Computed values

1. InSb (P2_1/m): DFT-r2SCAN (remark: doubtful) density of states within about 0.2 eV of the Fermi level 0.399 states/eV per atom, mean Fermi velocity 10.11 10⁵ m/s, Drude plasma energy (mean over directions) 7.703 eV, resistivity times mean free path, ρλ (mean over directions) 10.89 10⁻¹⁶ Ω m²
2. In2YLa5N2 (I4/mmm): DFT-PBEsol volume 25.3 Å³ per atom
3. CuNi7 (Fm-3m): PBEsol+SOC density of states within about 0.2 eV of the Fermi level 1.385 states/eV per atom, largest spin moment on one atom 0.593 μB, largest orbital moment on one atom, in size 0.048 μB
4. SnHf2S3Se3 (P3m1), +1.5% (0001) biaxial strain: r2SCAN+D3(BJ) lattice constant a 3.757 Å, lattice constant c 18.02 Å, density 6.099 g/cm³, mean distance to the nearest neighbour 2.621 Å, shortest distance from S to its first shell of neighbours 2.556 Å, longest distance from S to its first shell of neighbours 2.597 Å
5. Sb2S3 (P2_1/m), fixed Sb2Se3 cell: DFT-HSE06 calculated band gap 1.23 eV; vs experiment: unstrained Sb2S3 (antimonite, Pnma): band gap = 1.7 eV
6. TiSc2SiC (P4/mmm): MACE-MPA-0 (machine-learned potential) lowest optical phonon at the zone centre (negative if imaginary) 105.0 cm⁻¹
7. BeRbK3Sb2 (R3m): SevenNet-l3i5+D3(BJ) (machine-learned potential) formation energy -0.28 eV per atom
8. ordered Si0.5Ge0.25Sn0.25 (R3m), +1.6% (0001) biaxial strain: PET-MAD-S 1.6 (machine-learned potential) energy relative to the unstrained cell 5.317 meV/atom, mean in-plane stress, positive in tension 2.156 GPa
9. FeVNb (Imma), -1.2% (010) biaxial strain: PET-OMat-S (machine-learned potential) lowest optical phonon at the zone centre (negative if imaginary) 108.7 cm⁻¹
10. LuY2F3Br6 (C2/m): vdW-DF formation energy -2.98 eV per atom
11. LiO (C2/m), at 1.5 GPa: DFT-HSE06 calculated band gap 4.98 eV; vs experiment: LiO (P63/mmc) at ambient pressure: optical gap = 3.0 eV (powder, 295 K, UV/Vis diffuse reflectance)
12. AuLi3Cl4 (R3m): r2SCAN+SOC electron effective mass 0.72 electron masses
13. GaYCO (P6_3mc): DFT-PBEsol elastic constant C13 98.81 GPa, elastic constant C33 254.0 GPa, elastic constant C44 87.97 GPa, Poisson's ratio (Hill average) 0.249, longitudinal speed of sound in a polycrystal 7.003 km/s, transverse speed of sound in a polycrystal 4.048 km/s
14. AlAuSe2 (I-42d): N12 formation energy -0.36 eV per atom
15. VW3Si4 (Pmmm): DFT-PBEsol formation energy -0.02 eV per atom
16. CrNb5 (Cmmm): DFT-r2SCAN volume 17.0 Å³ per atom